Computed values

Formula, Symmetry, Case, Functional, Remark, Result, experiment
Cd₂AsVO₆, Cmc2₁, -, PBE+U, -, volume 13 Å³/atom, -
Cd₂SeTe, P3m1, -0.5% biaxial strain in the (11-20) plane, DFT-LDA, -, "energy relative to the unstrained cell 0.405 meV/atom; mean in-plane stress, positive in tension -0.348 GPa", -
Ga₂AlAs₂Bi, I-4m2, on the lattice of Ga2AlAs2Sb, PET-MAD-S 1.6 (machine-learned potential), -, elastic constant C44 50.04 GPa; Poisson's ratio (Hill average) 0.268; longitudinal speed of sound in a polycrystal 4.436 km/s; transverse speed of sound in a polycrystal 2.497 km/s; elastic Debye temperature 283.6 K, -
CuAlTe₂, P3m1, -0.5% biaxial strain in the (0001) plane, DFT (PBEsol), without LO-TO splitting, top optical phonon 353 cm-1, -
α-Mg, -, started as hcp, DFT-LDA, -, density of states within about 0.2 eV of the Fermi level 0.432 states/eV per atom, -
PbFCl-type ZrOS, -, -1.5% biaxial strain in the (001) plane, DFT (PBEsol), -, hole mass (harmonic mean over directions) 0.480 m_e, -
Pb₈SSe₄Te₃, Pm, -, r2SCAN+rVV10, -, mean electron mass 0.16 m_e, -
phoenicochroite (CrPb₂O₅), -, "+1.6% uniaxial strain along [100], other dimensions held", r2SCAN meta-GGA, -, theoretical band gap 2.1 eV, "CrPb2O5 (C2/m): band gap 2.4 eV (film, spectral photoconductivity)"
ZnSnO₂, Pm, -, DFT (PBE), -, volume 16 Å³/atom, -
Hf₃NbFe₈, P3m1, -, LAK, -, density of states within about 0.4 eV of the Fermi level 0.520 states/eV per atom; spin polarisation near the Fermi level 17.83 %; largest spin moment on one atom 2.629 μB, -
H2CdO2, P-3m1, -0.5% biaxial strain in the (0001) plane, PBE+D3(BJ), -, "energy relative to the unstrained cell 0.281 meV/atom; mean in-plane stress, positive in tension -0.727 GPa", -
LiScBi₂O₇, C2, -, DFT (PBE), -, lowest optical phonon at the zone centre (negative if imaginary) 62.09 cm⁻¹, -
ZrN, P6₃/mmc, -1.6% biaxial strain in the (0001) plane, DFT (PBEsol), doubtful, mean Fermi velocity 4.882 10⁵ m/s, -
Zr₂HfSiO₈, I-4, -, DFT (PBE), -, theoretical band gap 4.1 eV, -
LaYbAl₂O₆, P-3m1, -, MACE-MPA-0 (machine-learned potential), -, elastic constant C44 63.99 GPa, -
epsilon-FeSi, P2₁3, -, DFT (PBEsol), -, volume 11 Å³/atom, -